{"formula": "RhAl3", "sg": "Pm-3m", "xc": "SCAN", "lowest zone-centre optic mode frequency (negative when imaginary) [cm⁻¹]": 127.4}
{"formula": "Co3Nb3GeSi2", "sg": "P-6", "xc": "WC", "DOS within ~0.2 eV of EF [states/eV per atom]": 0.834, "spin polarisation in the vicinity of the Fermi level [%]": -10.85, "largest local magnetic moment (spin contribution) [μB]": 0.319}
{"formula": "MgCd2S2Se", "sg": "P3m1", "case": "-0.8% biaxial strain in the (11-20) plane", "xc": "GGA-PBEsol", "strain along the (11-20) plane normal [%]": 0.817}
{"formula": "bronze-phase TiO2", "case": "under biaxial strain of +1.5% in the (100) plane", "experimental value": "unstrained TiO2 (anatase, I41/amd): smallest direct gap = 3.98 eV (experiment quoted from earlier work)", "xc": "GFN1-xTB (tight binding)", "calculated lowest direct bandgap [eV]": 2.108}
{"formula": "ZnMgBa4As4", "sg": "I222", "xc": "HSE06@PBE", "remark": "doubtful: the step to a band edge, which was taken from another method's bands, may not hold here", "calculated lowest direct bandgap [eV]": 1.375}
{"formula": "ZrSi4C3Ge2", "sg": "P3m1", "xc": "MACE-MPA-0 (machine-learned potential)", "ΔHf [eV/atom]": 0.01}
{"formula": "ordered MoS1.5Se0.5", "case": "2D sheet, under an in-plane biaxial strain of +2%", "xc": "GFN1-xTB (tight binding)", "conduction-band effective mass [m_0]": 0.53}
{"formula": "GeSi5N8", "sg": "Pm", "case": "-2% biaxial strain in the (001) plane", "xc": "HSE06@PBE", "calculated band gap [eV]": 5.71}
{"formula": "Hf2Se3Te", "sg": "P3m1", "xc": "r²SCAN", "remark": "doubtful: it includes the strain energy of another functional's geometry", "ΔHf [eV/atom]": -1.22}
{"formula": "WTiCN", "sg": "R3m", "xc": "GGA-PBE", "ΔHf [eV/atom]": -0.69}
{"formula": "Sn2PbBaO6", "sg": "Amm2", "case": "under biaxial strain of -0.5% in the (001) plane", "xc": "HSE", "calculated lowest direct bandgap [eV]": 3.465}
{"formula": "SrCdF4", "sg": "P4/mmm", "xc": "GGA-PBEsol", "density [g/cm^3]": 5.287, "nearest-neighbor distance averaged over all atoms [angstrom]": 2.388, "a-axis lattice constant [angstrom]": 3.937, "unit-cell edge length c [angstrom]": 5.594, "average distance from the Cd site to its 8 nearest neighbors [angstrom]": 2.374}